{"formula": "1T-palladium ditelluride", "expt.": "volume 23.90 Å³/atom (113 K, diffraction)", "xc": "vdW-DF-cx", "mean atomic volume [Å³/atom]": 24.8}
{"formula": "Cu4ClI3", "sg": "Cm, No. 8", "case": "0.5 GPa", "xc": "PBEsol", "unit cell dimension a [Å]": 15.09, "length of lattice vector b [Å]": 4.097, "unit-cell parameter c [Å]": 7.014, "density [g/cc]": 5.779, "mean nearest-neighbor separation [Å]": 2.436, "distance from chlorine to the closest atom in its first coordination shell [Å]": 2.320}
{"formula": "AgAlPt2F12", "sg": "P-1", "xc": "PET-MAD-S 1.6 (machine-learned potential)", "bulk modulus [GPa]": 29}
{"formula": "β-AuTi3", "sg": "Pm-3n, No. 223", "case": "+0.8% (001) biaxial strain", "xc": "EAM (force field)", "remark": "without LO-TO splitting", "highest-frequency Γ mode without LO–TO splitting [cm⁻¹]": 376}